ZnMgO$_2$ [#160], under biaxial strain of +2.4% in the (10-10) plane by GW (G₀W₀@r2SCAN) → calculated smallest direct gap 3.497 eV [measured: ZnMgO2 (alloy, P63mc): band gap 4.5 eV (film)]
AgTi$_2$ZrN [#123], uniaxially strained by +1% along [110] by HSE06 (remark: without LO-TO splitting) → highest zone-center phonon 618 cm-1
RbAgPbF6 [P312], on the lattice of CsAgPbF6 by r2SCAN+SOC → calculated smallest direct gap 1.608 eV
Sn$_2$TiS$_2$Se$_4$ [#12] by LDA → calculated band gap 0.00 eV